First-principles data

crystal & space group & functional & calculated lowest direct bandgap [eV] & expt. \\
\hline
pyrite-type RuS2 & Pa-3 & optB88-vdW & 0.79 & smallest direct gap 1.85 eV \\
rubidium chlorate (RbClO$_{3}$) & R3m & HSE06+D3 & 7.01 & - \\
thallium lead iodide (TlPbI$_{3}$) & Cmcm & HSE & 2.89 & band gap 2.17 eV (single crystal, UV-vis-IR absorption spectroscopy) \\
magnesium tantalate (MgTa$_{2}$O$_{6}$) & P4$_{2}$/mnm & r2SCAN+D3 & 3.47 & band gap 4.28 eV (absorption edge in optical transmission) \\